At the SevenNet-l3i5 (machine-learned potential) level, hexagonal Zr4SnC2Se (No. 187) shows a formation energy from the elements of -1.01 eV per atom. At the GFN1-xTB (tight binding) level, trigonal ZrSnPt3Se10 (No. 156) (-0.8% biaxial strain in the (0001) plane) (remark: doubtful: it relaxed to a cell whose proportions differ from the given one's by over 8%) shows an electronic density of states near the Fermi level (within about 0.4 eV) of 0.556 states/eV per atom, an energy relative to the unstrained structure of 0.911 meV/atom and a mean in-plane stress σ_∥ (positive = tensile) of -0.748 GPa. According to mBEEF, trigonal ScHf3C2S2 (No. 156) has an electronic density of states near the Fermi level (within about 0.2 eV) of 0.311 states/eV per atom. According to PET-OMat-S (machine-learned potential), Fe5Pd (P-3m1) has a formation energy from the elements of 0.11 eV per atom. According to MGGAC, hexagonal PrNi5 (No. 191) (+2.4% biaxial strain in the (0001) plane, other dimensions held) (remark: doubtful: the cells may differ in a second way, such as a distortion that only some of them made, so their differences needn't come from the stated change) has an electronic density of states near the Fermi level (within about 0.2 eV) of 0.725 states/eV per atom. According to hybrid DFT (HSE06), BaZnAlGa2 (Imm2) (remark: without LO-TO splitting) has a highest Γ-point phonon frequency of 235 cm⁻¹. At the DFT (PBEsol) level, V4GaC2As (P-6m2) shows a formation energy from the elements of -0.61 eV per atom. According to rVV10, C13H10N4O5 (C2) (+3% biaxial strain in the (010) plane, other dimensions held) has a calculated smallest direct gap of 1.817 eV. At the DFT-LDA level, triclinic C6H4BrNO2 (No. 2) (at 1.5 GPa) shows an average electron effective mass of 1.36 m_e. According to PET-OMat-S (machine-learned potential), triclinic CuBiS (No. 1) has a cell volume per atom of 23.9 Å³ per atom. At the r2SCAN+D3(BJ) level, C18H10F2N2O4 (P-1) (at 1 GPa) shows a min. optical phonon freq. at Γ (imag. as negative) of 67.58 cm⁻¹. According to AM05, trigonal Ti2C (No. 164) has an electronic density of states near the Fermi level (within about 0.2 eV) of 0.750 states/eV per atom and an avg. Fermi velocity v_F of 2.476 10⁵ m/s. At the SG4 level, tetragonal Sc5Cu4Al (No. 123) (+4.5% uniaxial strain along [100], other dimensions held) shows an electronic density of states near the Fermi level (within about 0.2 eV) of 0.738 states/eV per atom, an energy relative to the unstrained structure of 12.78 meV/atom and a uniaxial tensile stress (negative in compression) of 5.265 GPa. According to PET-OMAD-S (machine-learned potential), rhombohedral Pb2MgSn2S5 (No. 166) has a cell volume per atom of 23.2 Å³ per atom. According to DFT (PBEsol), CuAgHgSnTe4 (I-4) (+1.5% biaxial strain in the (001) plane) has a cell volume per atom of 31.7 Å³ per atom. At the v2-sregTM level, tetragonal CoCu2Al2 (No. 139) shows a magnetic moment of 0.33 μB per atom. According to DD-RSH-CAM, triclinic ScSeTe (No. 2) has a calculated smallest direct gap of 1.360 eV. At the SevenNet-l3i5 (machine-learned potential) level, rhombohedral LiNaPb2Cl6 (No. 146) (remark: without LO-TO splitting) shows a highest Γ-point phonon frequency of 214 cm⁻¹. According to DFT (PBEsol), URuSb2 (P4/nmm) has an a-axis lattice constant of 4.316 angstrom, a c of 9.026 angstrom, a theoretical density of 11.51 g cm⁻³ and an average nearest-neighbor distance of 2.861 angstrom. At the DFT (r2SCAN) level, LuCo2In (Pmma) shows a formation energy from the elements of -0.30 eV per atom. At the DFT (PBEsol) level, tetragonal K2BaIrO4 (No. 119) shows a largest atomic spin magnetic moment of 1.104 μB. At the DFT (r2SCAN) level, triclinic Sc3In3Sb2Te4 (No. 2) shows a cell volume per atom of 29.3 Å³ per atom. At the DFT (PBEsol) level, UNi5 (F-43m) (+4.5% biaxial strain in the (111) plane, other dimensions held) shows a min. optical phonon freq. at Γ (imag. as negative) of 78.07 cm⁻¹. According to DFT (PBEsol), cubic NbAs2 (No. 205) has an electronic density of states near the Fermi level (within about 0.4 eV) of 1.236 states/eV per atom and a total energy with respect to the C2/m structure of 776.1 meV/atom. At the rev-vdW-DF2 level, HfMo2O8 (P-3m1) shows a cell volume per atom of 16.1 Å³ per atom. At the DFT (r2SCAN) level, monoclinic In3Ga5As7Sb (No. 6) shows an average nearest-neighbor distance at the 4-coordinate As site of 2.536 angstrom. At the HISS level, orthorhombic TaRuCoAl (No. 47) shows a magnetic moment of 0.27 μB per atom. According to DFT (r2SCAN), orthorhombic Ti2MnPt2CoAl2 (No. 21) (C222 order) (remark: doubtful) has an energy per atom referenced to the P-4m2 atomic arrangement of -0.951 meV/atom. At the DFT (r2SCAN) level, orthorhombic Pd10CdGaAs2 (No. 47) (-1% biaxial strain in the (100) plane) shows an electronic density of states near the Fermi level (within about 0.4 eV) of 0.297 states/eV per atom, an energy relative to the unstrained structure of 1.908 meV/atom and a mean in-plane stress σ_∥ (positive = tensile) of -1.925 GPa. At the HSE06+D3(BJ) level, triclinic C4N5S3 (No. 2) (+2% uniaxial strain along [010]) shows a calculated band gap of 0.00 eV. At the PET-OMAD-S (machine-learned potential) level, tetragonal Ag3In (No. 139) (+0.8% uniaxial strain along [001]) shows a cell volume per atom of 17.8 Å³ per atom. Experimentally, unstrained Ag3In (Pm-3m) has a volume of 17.79 Å³/atom (diffraction). According to mTASK, orthorhombic Ag3PS4 (No. 31) (-2.4% uniaxial strain along [010]) has a calculated smallest direct gap of 2.552 eV. As measured, unstrained Ag3PS4 (Pmn21) has a band gap of 2.43 eV (powder, diffuse reflectance).